First-principles data

1. ordered CdSe$_{0.2}$Te$_{0.8}$ in #160, (0001) biaxial strain, ε = -3%: DFT (PBEsol) volume 31.8 A^3/atom
2. Mg$_7$S$_2$Se$_3$Te$_2$ in #160, (0001) biaxial strain, ε = +2%: r2SCAN meta-GGA volume 27.9 A^3/atom
3. Sr$_2$AlGa$_3$S$_4$Se$_4$ in #6: DFT (PBEsol) volume 24.6 A^3/atom
4. L12 AuCu3 in Pm-3m: DFT (PBEsol) volume 12.8 A^3/atom; vs experimental value: volume = 13.08 Å³/atom (diffraction)
5. Ni$_4$Zn$_3$Al in #139, pressurized to 7.5 GPa: vdW-DF3-opt2 volume 11.2 A^3/atom
6. Hf2Ge in I4/mcm: mBEEF volume 18.6 A^3/atom
7. HfTaTi$_2$N$_2$ in #6: r2SCAN meta-GGA volume 13.3 A^3/atom
8. IrCu$_8$ in #139, -1.5% axial strain in the [110] direction: PET-MAD-S 1.6 (machine-learned potential) volume 11.8 A^3/atom